Q: What does TASK give for ordered Sn₀.₅Ge₀.₅C (space group No. 8) (+1% (001) biaxial strain, out-of-plane dimension fixed)?
A: The CBM effective mass is 0.18 m₀.

Q: What does PBE give for anatase-type tin(IV) oxide?
A: The CBM effective mass is 0.22 m₀.
In the lab, SnO2 (rutile, P42/mnm) shows an electron mass of 0.24 m_e.

Q: What does MS2 give for AlGaIn₂O₆ (space group No. 8)?
A: The CBM effective mass is 0.22 m₀.

Task: estimate the r2SCAN result for MoCaSr₂O₆ (space group No. 225).
Answer: CBM effective mass 0.90 m₀

Task: estimate the PW91 result for ScGa₃O₆ (space group No. 146).
Answer: CBM effective mass 0.31 m₀

Task: estimate the r²SCAN+SOC result for a free-standing 2D crystal of Bi₂SbAsSe₃Te₃ (under an in-plane biaxial strain of +2%).
Answer: CBM effective mass 0.17 m₀

Task: estimate the PBEsol result for Zn₂MgSe₃ (space group No. 44) (under uniaxial strain of +4.5% in the [001] direction, other dimensions fixed).
Answer: CBM effective mass 0.12 m₀

Q: What does GFN1-xTB (tight binding) give for TiSi7C8 (space group P3m1) (-1.5% biaxial strain in the (0001) plane) (remark: doubtful: the gap is so narrow that the bands may be inverted)?
A: The CBM effective mass is 1.78 m₀.

Task: estimate the LDA result for Si₂GeO₆ (space group No. 21) (+1% biaxial strain parallel to (001)).
Answer: CBM effective mass 0.54 m₀

Q: What does r²SCAN+rVV10 give for AlB₃N₄ (space group No. 12) (+0.5% biaxial strain parallel to (001))?
A: The CBM effective mass is 0.86 m₀.

Task: estimate the PBEsol result for a sheet of SnPt2S2Te3Se (-1.2% uniaxial strain along a shortest lattice vector).
Answer: CBM effective mass 0.81 m₀

Task: estimate the PBE result for TaNbO5 (space group Cm) (-0.75% biaxial strain in the (001) plane).
Answer: CBM effective mass 0.79 m₀

Q: What does r2SCAN give for ordered In₀.₂Sc₀.₈N (space group No. 166)?
A: The CBM effective mass is 0.42 m₀.

Task: estimate the PBEsol result for Ti₃SrBa₂O₉ (space group No. 65).
Answer: CBM effective mass 0.56 m₀

Q: What does PBEsol give for In₃SrLiP₄ (space group No. 215)?
A: The CBM effective mass is 0.05 m₀.

Task: estimate the optB88-vdW result for Ga2AlN3 (space group P63mc).
Answer: CBM effective mass 0.20 m₀

Q: What does r2SCAN give for B-ditantalum pentoxide (space group No. 15) (+1.5% biaxial strain parallel to (010)) (remark: doubtful)?
A: The CBM effective mass is 2.16 m₀.

Q: What does PBE+D3(BJ) give for ZnLu₂S₄ (space group No. 227)?
A: The CBM effective mass is 0.21 m₀.

Task: estimate the PBE result for PbSiCTe (space group No. 160) (remark: doubtful: the gap is so narrow that the bands may be inverted).
Answer: CBM effective mass 0.27 m₀

Task: estimate the PBEsol result for YB3O6 (space group Ibam) (+1.2% biaxial strain in the (100) plane).
Answer: CBM effective mass 0.90 m₀

Task: estimate the PBE result for Cr₂Cl₅ (space group No. 15) (remark: doubtful: the gap is so narrow that the bands may be inverted).
Answer: CBM effective mass 1.48 m₀

Q: What does MS2 give for cubic cadmium(II) selenide (space group No. 216)?
A: The CBM effective mass is 0.09 m₀.
As measured, CdSe (F-43m) has an electron mass of 0.119 m_e (film, doped, 10.5 nm, 4.2 K, cyclotron resonance).

Q: What does rev-vdW-DF2 give for ordered W₀.₅Mo₀.₅O₃ (space group No. 6) (remark: doubtful)?
A: The CBM effective mass is 0.74 m₀.

Task: estimate the AM05 result for indium gallium zinc oxide (space group No. 160) (under uniaxial strain of +1% in the [11-20] direction).
Answer: CBM effective mass 0.19 m₀
Measurements on unstrained InGaZnO4 (amorphous) find an electron mass of 0.34 m_e.